Within HSE, LiNaKCsTe2 [Pmm2] is found to have a computed VBM–CBM gap of 2.81 eV. RuHfY4 [P4/mmm] was studied in DFT-LDA, where its E_form equals -0.08 eV per atom. Within r²SCAN, AlB2-type ScB2 [P6/mmm] (+1.6% biaxial strain in the (0001) plane, other dimensions held) (remark: without LO-TO splitting) is found to have a top zone-centre optical mode of 729 cm-1. Within revTPSS, Ga5P3Sb2 [R3m] is found to have a computed VBM–CBM gap of 0.00 eV. Within GGA-PBEsol, PbSiO4 [Cmmm] is found to have a cell volume per atom of 10.8 Å³ per atom. Within r²SCAN, CdSn3Se4 [P4/mmm] (+4.5% shear strain between [100] and [001]) is found to have a lowest zone-center optical phonon frequency (negative if imaginary) of -48.36 cm-1. Fe [Fm-3m] (P = 2.5 GPa) was studied in r²SCAN (remark: doubtful), where its electronic DOS in a window of about ±0.2 eV centered on the Fermi energy equals 1.576 states/eV per atom, its mean Fermi velocity ⟨vF⟩ equals 3.823 10⁵ m/s, its GH equals 189.8 GPa, its E_Hill equals 477.1 GPa, its single-crystal elastic constant C11 equals 470.9 GPa and its single-crystal elastic constant C12 equals 254.3 GPa. Experiment gives Fe (Im-3m) at ambient pressure a shear modulus of 81.6 GPa (293 K, soft). Experiment gives Fe (bcc, Im-3m) at ambient pressure a Young's modulus of 211 GPa. Within HSE, InSc5N6 [P2/m] is found to have a mean nearest-neighbour (NN) distance of scandium for a coordination number of 6 of 2.249 Å. Within HSE, Sn2CdPbSe4 [P2/m] (uniaxial strain ε = -1.5% along [100]) is found to have a cell volume per atom of 26.5 Å³ per atom. Within HSE06+D3, InGa3Te3S [P3m1] is found to have a computed VBM–CBM gap of 1.31 eV. Within GGA-PBEsol, Li2SnGeSe3S [Cm] (+1.6% biaxial strain in the (100) plane, other dimensions held) (remark: without LO-TO splitting) is found to have a top zone-centre optical mode of 347 cm-1. Within optB88-vdW, TaCu3S3Te [R3m] is found to have a cell volume per atom of 22.5 Å³ per atom. Within SCAN, NiRu2W [I4/mmm] (lattice parameters set to WCo2Ni values) is found to have a net magnetic moment μ of 0.00 μB/atom. stannite-type HgCu2GeS4 (uniaxial strain ε = -2.25% along [110]) was studied in r²SCAN, where its cell parameter a equals 5.445 Å, its c-axis lattice parameter equals 10.65 Å, its density equals 5.559 g/cc, its mean nearest-neighbour (NN) spacing equals 2.299 Å, its minimum first-shell distance around Cu equals 2.292 Å and its d_max from Cu to its first coordination shell equals 2.293 Å. In experiments on unstrained HgCu2GeS4 (stannite, I-42m), the density is 5.53 g/cm³ (300 K, X-ray). In experiments on unstrained HgCu2GeS4 (I-42m), a = 5.49 Å. Within HSE, Mg5S4Te [I-4m2] (+0.75% biaxial strain in the (001) plane) is found to have an out-of-plane strain ε⊥ for the (001) orientation of -1.110 %. Within PBEsol+DMFT, GeNbSi2C3Sn [Cm] is found to have a maximum PM-phase persistent d-shell moment of 0.493 μB, a largest unscreened (instantaneous) d-shell local moment of 1.703 μB and a quasiparticle mass renormalisation of 1.504.